Simulation summary

Formula & Space group & System & Functional & Remark & Result & experimental value \\
\hline
tetragonal cesium strontium fluoride CsSr2F5 & I4/mmm & - & PET-MAD-S 1.6 (machine-learned potential) & without LO-TO splitting & maximum zone-center phonon frequency (no LO-TO splitting) 361 cm⁻¹ & - \\
orthorhombic scandium hafnium telluride Sc2HfTe4 & Cmmm & - & PET-OMat-S (machine-learned potential) & without LO-TO splitting & maximum zone-center phonon frequency (no LO-TO splitting) 226 cm⁻¹ & - \\
orthorhombic barium strontium cadmium bromide BaSrCdBr6 & Imm2 & - & vdW-DF2 & without LO-TO splitting & maximum zone-center phonon frequency (no LO-TO splitting) 142 cm⁻¹ & - \\
orthorhombic AlGaB2P4 & Amm2 & (001) in-plane biaxial strain of -1% & HSE06 & - & unit-cell parameter a 3.448 angstrom; unit-cell parameter b 6.890 angstrom; lattice parameter c 10.43 angstrom; crystallographic density Dx 3.247 g/cm^3; average nearest-neighbor distance 2.101 angstrom; min. P–1NN distance 2.035 angstrom & - \\
L12 InAg3 & - & - & HSEsol & - & electronic density of states near the Fermi level (within about 0.2 eV) 0.234 states/eV per atom; Fermi velocity averaged over the Fermi surface 14.60 10⁵ m/s & - \\
tetragonal lanthanum orthotantalate (LaTaO4) & I41/a & (001) in-plane biaxial strain of +3.6% & HSE06 & - & volume per atom 14.7 Å3/atom & unstrained LaTaO4 (Cmc21): volume = 13.61 Å³/atom (diffraction) \\
CrB-type tantalum monoboride & - & +1.5% strain applied along the [001] axis & optB88-vdW & - & electronic density of states near the Fermi level (within about 0.2 eV) 0.212 states/eV per atom; Fermi velocity averaged over the Fermi surface 6.300 10⁵ m/s; total energy per atom referenced to zero strain 3.428 meV per atom; uniaxial stress (+ tensile, − compressive) 6.600 GPa & - \\
rhombohedral Pb3Mn2Se2Te3 & R3m & - & PBEsol & not the ground state & frequency of the lowest Γ-point optical mode (negative values denote imaginary frequencies) 35.44 cm⁻¹ & - \\